compound	symmetry	system	functional	remark	result	experimental value
monoclinic ZrWGe$_{2}$Si$_{2}$	C2	-	rSCAN	doubtful: it includes the strain energy of another functional's geometry	energy of formation -0.23 eV per atom	-
monoclinic Ge$_{3}$Si$_{3}$N$_{8}$	Pm	-	HSE06@PBE	-	calculated band gap 4.60 eV	-
Sr2TiPbO6	Fm-3m	-	MACE-MPA-0 (machine-learned potential)	-	volume 13.9 Å³ per atom	-
NbSSe	-	freestanding sheet, strained -1% along both in-plane axes	PET-OMAD-S (machine-learned potential)	-	energy relative to the unstrained cell 2.148 meV/atom; mean in-plane stress, positive in tension -1.068 N/m	-
monoclinic Ta$_{5}$NbN$_{3}$	Cm	+2% (001) biaxial strain	r²SCAN	-	lattice constant a 5.396 Å; lattice constant b 9.374 Å; lattice constant c 4.865 Å; density 14.03 g/cm³; mean distance to the nearest neighbour 2.165 Å; shortest distance from Ta to its first shell of neighbours 2.155 Å	-
wurtzite HgS	P63mc	-	rev-vdW-DF2	-	density 7.307 g/cm³; mean distance to the nearest neighbour 2.578 Å; lattice constant a 4.211 Å; lattice constant c 6.886 Å; shortest distance from Hg to another atom 2.578 Å	HgS (phase not stated): density = 7.73 g/cm³
luzonite Ga$_{3}$AlAs$_{4}$	-	P = 4 GPa	r²SCAN	-	lattice constant a 5.579 Å; density 5.125 g/cm³; mean distance to the nearest neighbour 2.415 Å; shortest distance from Ga to its first shell of neighbours 2.416 Å; longest distance from Ga to its first shell of neighbours 2.416 Å; change in volume -4.759 %	-
wurtzite GaSb	P6$_{3}$mc	-	GGA-PBEsol	without LO-TO splitting	top optical phonon 222 cm⁻¹	GaSb (zinc blende, F-43m): highest zone-centre phonon = 225.6 cm⁻¹ (Raman scattering)